Simulation summary

Heusler Pd2MnSb in Fm-3m by r2SCAN => shear modulus 18 GPa, Young's modulus 52 GPa
scheelite-type KTcO4 in #88 by r2SCAN+rVV10 => volume per atom 16.2 Å3/atom [measured: volume = 16.99 Å³/atom (diffraction)]
1T-TiS2, interstitial Zn by the study of a defect (r2SCAN+rVV10, against HSE06's band edges) => E_form (mid-gap Fermi level, growth conditions favoring the defect) 0.05 eV, formation energy of the interstitial with the Fermi level at midgap, referenced to the pure element -1.17 eV
YPdIn in P-62m, (11-21) surface, slab: large by RPBE => ΔE_O (RPBE) -2.022 eV